When Rb5Ti4O6F9 in P-3m1 is calculated with HSE, the V/N is 14.3 Å³ per atom.

We ran r²SCAN on AsO8VY2 in I-4m2 and found that its B_0 is 139 GPa.

When MoNb4O13 in Pm is calculated with r²SCAN, the B_0 is 149 GPa.

When As4CdMgSi2 in I-4 is calculated with r2SCAN+rVV10, the crystallographic density D_x is 4.37 g/cm^3, the formation energy ΔE_cp relative to the most competing phases is -1 meV atom⁻¹ and the E_coh per atom is 3.43 eV per atom.

When alpha-Mg2O7V2 in P21/c (ion: Cu, by: interstitial, directions: 1) is calculated with a search for hops corrected in HSE06 (with a learned potential, which alone relaxed some or all structures), the copper interstitial migration energy along the most favorable pathway (HSE06) is 1.11 eV.

When As on Se's site in Se2O5 in P21/c is calculated with r2SCAN+rVV10, against HSE06's band edges, the distance of the deepest charge transition level from the closer band edge is 1.50 eV and the acceptor level above the VBM is 1.50 eV.

We ran r2SCAN+rVV10 on CO2 in P42/mnm and found that its E_ST (hole) is 0.04 eV and its self-trapped hole (STH) level above E_v is 0.57 eV.

We ran HSE on OPb in P4/nmm and found that its V/N is 22.3 Å³ per atom. Experiment gives it a volume of 19.84 Å³/atom (diffraction).

We ran r²SCAN on BCr3O6 (111) in Pnma (remark: may be polar) and found that its surface energy per unit area is 1.76 J m⁻².

We ran r²SCAN on Ca6CrFeN6 in Amm2 and found that its max. atomic moment is 2.17 μ_B, its saturation magnetic polarisation J_s is 0.00 T and its FM stabilisation energy against the most favourable competing order is -12 meV per magnetic atom.

When AlAsO4 in P21/c is calculated with HSE, the computed band gap is 3.96 eV.

We ran r²SCAN on Bi8CaK3Ni6Sc6Se3Y3 in P3m1 and found that its V/N is 26.6 Å³ per atom.

We ran r²SCAN on Na (301) in P42/mnm and found that its surface energy per unit area is 0.24 J m⁻². Measurements on Na (bcc, Im-3m) find a mean surface energy of 0.273 J/m² (polycrystal, ultrasonic measurement).

We ran r2SCAN+U on Ni4O9Ta2 in P-3c1 and found that its modulus of rigidity (G) is 77 GPa and its elastic modulus is 204 GPa.

We ran RPBE on AsGe (20-1) in C2/m and found that its RPBE adsorption energy of COOH is 1.41 eV, its RPBE adsorption energy of HCOO is 0.89 eV and its DFT-RPBE adsorption energy of COOH relative to that of HCOO is 0.52 eV.

When KS8Sb5 in Pc is calculated with HSE, the computed band gap is 2.20 eV. When it is measured, the optical gap is 1.82 eV (crystalline).

We ran r²SCAN on Ce2N in R-3m and found that its V/N is 23.5 Å³ per atom.

When InMg3SbTe4Zn in Cm is calculated with HSE, the computed band gap is 2.07 eV.

We ran r²SCAN on a neutral N-site vacancy in Cd15In3N19Zr36 in P3m1 (nitrogen-rich environment) and found that its formation energy is 0.64 eV.

We ran r2SCAN+rVV10 on Ba3In2Sn2Cl2 in P63/mmc and found that its computed band gap is 0.00 eV.

We ran r²SCAN on Al3CuO6 in P-1 and found that its magnetic moment is 0.00 μB per atom.

When Ba2GeNi2P in C2/m is calculated with r²SCAN, the V/N is 23.8 Å³ per atom.

We ran r²SCAN on Hf5N4Zr (120) in Pmmm and found that its surface energy per unit area is 2.04 J m⁻².

When I2NbTe2 (010) in C2/m is calculated with r2SCAN+rVV10, the surface energy per unit area is 0.23 J m⁻².

We ran r²SCAN on NaSeSnSr in F-43m and found that its V/N is 31.5 Å³ per atom.

When N5TaTi4 in Immm is calculated with r²SCAN, the V/N is 9.7 Å³ per atom.

We ran r²SCAN on τ7-Al3Fe2Si3 and found that its heat of formation is -0.21 eV per atom.

When Au4CuIn20LiNaRh5 (100) in Cm is calculated with RPBE (remark: on the NaRhAuIn3 side of (100), C next to Rh, O to In and Na), the DFT-RPBE CO2 dissociation barrier starting from the gas-phase molecule is 0.64 eV, the ΔE‡(CO2* dissociation, RPBE) is 1.18 eV, the RPBE transition-state energy for CO2 dissociation is 0.64 eV and the RPBE energy of CO2 fragments coadsorbed on neighboring sites is -0.58 eV.

When Mg3Zn15Ge2F40 in P1 is calculated with r²SCAN, the crystallographic density D_x is 4.62 g/cm^3, the formation energy ΔE_cp relative to the most competing phases is 41 meV atom⁻¹ and the E_coh per atom is 3.87 eV per atom.

When Ta2V2Sn2C3 in C2/m is calculated with r²SCAN, the V/N is 13.6 Å³ per atom.

We ran r2SCAN+U on Ba2FeO6Ta in P4/mmm and found that its computed band gap is 1.32 eV.

When BiFO in Pbcm is calculated with r2SCAN+D4, the B_0 is 66 GPa.